Calculated properties

With DFT (r2SCAN), we obtain for LiFeBr<sub>2</sub>I<sub>2</sub> in C2 (+0.75% biaxial strain parallel to (001)) a cell volume per atom of 37 Å³ per atom. Calculations on LaKF<sub>4</sub> in P4/mmm (same cell size and shape as LaAgF<sub>4</sub>) with DFT (PBEsol) (remark: doubtful) yield a directionally averaged hole effective mass (harmonic mean) of 2.435 m_0. Calculations on Ti<sub>2</sub>TaAl<sub>3</sub> in Cmmm (under uniaxial strain of -3.6% in the [100] direction) with DFT (r2SCAN) yield a unit-cell edge length a of 3.844 angstrom, a b lattice parameter of 12.14 angstrom, a length of lattice vector c of 4.122 angstrom, a mass per unit volume of 6.176 g cm⁻³, a mean NN distance of 2.785 angstrom and a shortest bond length from Ta to its first coordination sphere of 2.786 angstrom. Calculations on Ru<sub>6</sub>CoNi<sub>3</sub> in P4mm with DFT (r2SCAN) yield an average DOS within approximately ±0.2 eV of the Fermi level of 1.156 states/eV per atom, a spin polarization near E<sub>F</sub> of -1.42 % and a largest local magnetic moment (spin contribution) of 1.725 μB. With DFT (LDA), we obtain for C<sub>2</sub>H<sub>8</sub>ClNOGe in P-1 (at p = 1.5 GPa) a CBM effective mass of 1.10 m_0. With EV93, we obtain for CsLiZnTe<sub>2</sub> in I-4m2 an average electronic part of the relative permittivity of 5.672 and a polarization-averaged long-wavelength refractive index of 2.382. With DFT (LDA), we obtain for BaAlTe<sub>2</sub>F in P4/mmm (same cell size and shape as BaScTe<sub>2</sub>F) a calculated bandgap energy of 0.0 eV. With DFT (r2SCAN), we obtain for CoAg<sub>2</sub> in I4/mmm an average DOS within approximately ±0.2 eV of the Fermi level of 0.653 states/eV per atom, an average v<sub>F</sub> of 4.247 10⁵ m/s, a spin polarization near E<sub>F</sub> of -65.96 % and a largest local magnetic moment (spin contribution) of 2.007 μB. With DFT (r2SCAN), we obtain for Zr2Rh2GaAl in P-6m2 an average DOS within approximately ±0.2 eV of the Fermi level of 0.600 states/eV per atom. Calculations on Co3Sb in Pm-3m with MS-PBEl yield a cell volume per atom of 12 Å³ per atom. Calculations on Hf3ZrC2 in C2/m with DFT (r2SCAN) yield an average DOS within approximately ±0.4 eV of the Fermi level of 0.532 states/eV per atom and a total energy with respect to the R-3m-ordered phase of 0.195 meV per atom. Calculations on 2H-tungsten diselenide (applied [1-100]–[11-20] shear of +3.38%) with DFT (r2SCAN) yield a directionally averaged hole effective mass (harmonic mean) of 0.841 m_0 and a median energy of optical transitions of 4.307 eV. Experimentally, WSe2 (2H (Bernal-stacked) bilayer, P63/mmc) has a hole mass of 0.38 m_e (few layers, 2 layers, scanning SET compressibility). With DFT (r2SCAN), we obtain for Pd9Ni2Au in P4/mmm (at 9 GPa) a net spin moment of 0.4 μ_B/atom. Calculations on SbGaSeTe<sub>2</sub> in R3m with r2SCAN+rVV10 yield an average DOS within approximately ±0.2 eV of the Fermi level of 0.104 states/eV per atom. With SevenNet-l3i5 (machine-learned potential), we obtain for KYO<sub>2</sub> in P6<sub>3</sub>/mmc a ΔE<sub>f</sub> of -2.8 eV/atom. With WC, we obtain for Cs<sub>4</sub>Mg<sub>2</sub>Cd<sub>2</sub>Sb<sub>3</sub>As in Fmm2 (at p = 1 GPa) a calculated bandgap energy of 0.3 eV. With PET-OMAD-S (machine-learned potential), we obtain for hP12-tungsten diboride in P6<sub>3</sub>/mmc a cell volume per atom of 9 Å³ per atom. Measurements on it find a volume of 8.91 Å³/atom (diffraction). Calculations on V<sub>3</sub>WSi<sub>2</sub>C<sub>6</sub> in P3m1 with DFT (LDA) (remark: doubtful: it includes the strain energy of another functional's geometry) yield a ΔE<sub>f</sub> of 0.2 eV/atom. Calculations on GaAl<sub>4</sub>AsSb<sub>4</sub> in Cm with MACE-MPA-0 (machine-learned potential) yield an isotropic shear modulus μ (Hill approximation) of 26.43 GPa, a Young's modulus (Voigt–Reuss–Hill average) of 68.26 GPa, a Poisson's ratio ν<sub>H</sub> in the Hill approximation of 0.291, a Vickers hardness (empirical model) of 3.991 GPa, a longitudinal sound velocity v<sub>l</sub> (polycrystalline) of 4.555 km/s and a transverse elastic wave velocity in the polycrystal of 2.473 km/s. With LDA+U, we obtain for Na<sub>2</sub>FeGeS<sub>4</sub> in C2 (spin spiral with a rotation angle of 120°) a net spin moment of 0.0 μ_B/atom. Calculations on HfZrV<sub>2</sub>O<sub>8</sub> in P422 with DFT (PBEsol) yield a cell volume per atom of 10 Å³ per atom. With DFT (r2SCAN), we obtain for CoRu2Al2 in Imm2 an average DOS within approximately ±0.2 eV of the Fermi level of 0.664 states/eV per atom. Calculations on BaTi4O9 in Pmmn with DFT (PBEsol) yield a CBM effective mass of 2.17 m_0. Calculations on Rb<sub>2</sub>VF<sub>4</sub> in I4/mmm (spin spiral with a rotation angle of 120°) with DFT (LDA) yield a net spin moment of 0.0 μ_B/atom. Calculations on Ta<sub>3</sub>W<sub>2</sub>CN<sub>4</sub> in P3m1 with r2SCAN+SOC yield an average DOS within approximately ±0.2 eV of the Fermi level of 0.212 states/eV per atom. Calculations on Cr3Si-type trimolybdenum silicide (+1.5% biaxial strain parallel to (001)) with DFT (LDA) (remark: doubtful) yield an average DOS within approximately ±0.2 eV of the Fermi level of 0.517 states/eV per atom. With MS2, we obtain for Al3S2 in R-3m an average DOS within approximately ±0.2 eV of the Fermi level of 0.408 states/eV per atom. Calculations on Ga<sub>4</sub>TeS<sub>3</sub> in Pm (P1 site ordering, fraction of unlike pairs = 39%) with N12 (remark: doubtful: it includes the strain energy of another functional's geometry) yield a ΔE<sub>f</sub> of -0.5 eV/atom. Calculations on La2BiO2 in I4/mmm with hybrid DFT (HSE06) (remark: doubtful: it includes the strain energy of another functional's geometry) yield a ΔE<sub>f</sub> of -2.9 eV/atom. With MACE-MPA-0 (machine-learned potential), we obtain for NbCd<sub>3</sub> in Pm-3m a cell volume per atom of 20 Å³ per atom. Measurements on it find a volume of 18.72 Å³/atom (diffraction). With PET-OMat-S (machine-learned potential), we obtain for PuPt<sub>2</sub>Si<sub>2</sub> in P4/nmm (remark: not the ground state) a cell volume per atom of 18 Å³ per atom. Calculations on Bi2GaSbTe6 in Pm with DFT (LDA) yield an average DOS within approximately ±0.2 eV of the Fermi level of 0.124 states/eV per atom.